Computed values

crystal	space group	experiment	method	ΔHf [eV/atom]
LiBF4	P-43m	LiBF4 (P3121): formation enthalpy -1838.4 kJ/mol (298 K)	DFT-PBE	-2.9
Cs2AgTaS4	C2	-	r2SCAN+rVV10	-1.2
Cs2CaAuBi	P4/nmm	-	DFT-PBE	-0.6
WO3	P6mm	WO3 (P21/c): formation enthalpy -842.9 kJ/mol	DFT-r2SCAN	-2.3